PET-OMAD-S (machine-learned potential) run on triclinic CsPOBrCl3 [P1] finished: volume = 29 Å³ per atom
DFT-PBEsol run on rhombohedral MgZnGe2O6 [R3] finished: volume = 10 Å³ per atom
BLYP run on trigonal ZrPt2O6 [P-31m] finished: volume = 12 Å³ per atom
DFT-PBEsol run on rhombohedral Na3HgF6 [R3], under an applied pressure of 8 GPa finished: volume = 12 Å³ per atom
DFT-PBEsol run on trigonal PbAs2O6 [P-31m] finished: volume = 13 Å³ per atom
DFT-HSE06 run on tetragonal Zr4CuAg [P4/mmm] finished: volume = 20 Å³ per atom
DFT-r2SCAN run on orthorhombic TaNbNi [Ima2] finished: volume = 16 Å³ per atom
DFT-r2SCAN run on Ga2S3 [Imm2] finished: volume = 22 Å³ per atom [measured: Ga2S3 (Cc): volume = 21.34 Å³/atom (294 K, diffraction)]
PET-OMAD-S+D3(BJ) (machine-learned potential) run on rhombohedral Al2S3 (aluminum sulfide) [R-3] finished: volume = 17 Å³ per atom
GAM run on MgZnGa [F-43m] finished: volume = 21 Å³ per atom
MACE-MPA-0 (machine-learned potential) run on trigonal Ca2SeH2 [P-3m1] finished: volume = 19 Å³ per atom
DFT-PBEsol run on rhombohedral In4AlAs3Sb2 [R3m], (0001) biaxial strain, ε = -0.75% finished: volume = 29 Å³ per atom
PET-MAD-S 1.6 (machine-learned potential) run on RbTlPb2Cl6 [R3] finished: volume = 34 Å³ per atom
SevenNet-0 (machine-learned potential) run on HfZr2Rh6Ga3 [Immm] finished: volume = 16 Å³ per atom
MACE-MPA-0 (machine-learned potential) run on W7Ge [Pm-3] finished: volume = 16 Å³ per atom
DFT (LDA) run on orthorhombic Rb2TeS2 [Cmc21] finished: volume = 29 Å³ per atom
r²SCAN+D3(BJ) run on orthorhombic CuNCO [Cmcm] (remark: doubtful: two programs disagree under rVV10) finished: volume = 13 Å³ per atom
MS-B86bl run on tetragonal Ti2NbBi [P4/mmm] finished: volume = 19 Å³ per atom
CHGNet 0.3.0+D3(BJ) (machine-learned potential) run on monoclinic LiHgBr3 [C2/m], (001) biaxial strain, ε = -1% finished: volume = 28 Å³ per atom
vdW-DF2 run on tetragonal Ti2Ge [I4/mcm] finished: volume = 17 Å³ per atom
DFT-PBEsol run on Ca3Ta2O8 [C2/m] (remark: doubtful: two programs disagree under PBEsol) finished: volume = 14 Å³ per atom
rVV10 run on trigonal Pb6SSeTe4 [P3m1] finished: volume = 33 Å³ per atom
DFT-r2SCAN run on cubic ScZrRhCu [F-43m], under an applied pressure of 3 GPa finished: volume = 17 Å³ per atom
DFT-PBEsol run on La2Y3LiS8 [P1] finished: volume = 21 Å³ per atom
SCAN+rVV10 run on orthorhombic InB4N5 [Imm2] finished: volume = 7 Å³ per atom
DFT-HSE06 run on tetragonal Mg5CdZn4Sn2 [I4/mmm], (001) biaxial strain, ε = +1.6% finished: volume = 20 Å³ per atom
WC run on monoclinic NaInAs2O7 [C2] finished: volume = 14 Å³ per atom [measured: NaInAs2O7 (C2/c): volume = 13.10 Å³/atom (293 K, diffraction)]
PET-MAD-S 1.6 (machine-learned potential) run on monoclinic Zn2Y2Cu2As3P [Cm] finished: volume = 19 Å³ per atom
vdW-DF2 run on tetragonal SrCuAsF [P4/nmm] finished: volume = 20 Å³ per atom
LC-ωPBE+SOC run on Cs2CdSeS [Ima2] finished: volume = 36 Å³ per atom
DFT-r2SCAN run on orthorhombic BaTiMnBi2O [Pmmm] (remark: doubtful) finished: volume = 24 Å³ per atom
DFT-r2SCAN run on A15 Mo3Sn [Pm-3n], (001) biaxial strain, ε = -3% finished: volume = 16 Å³ per atom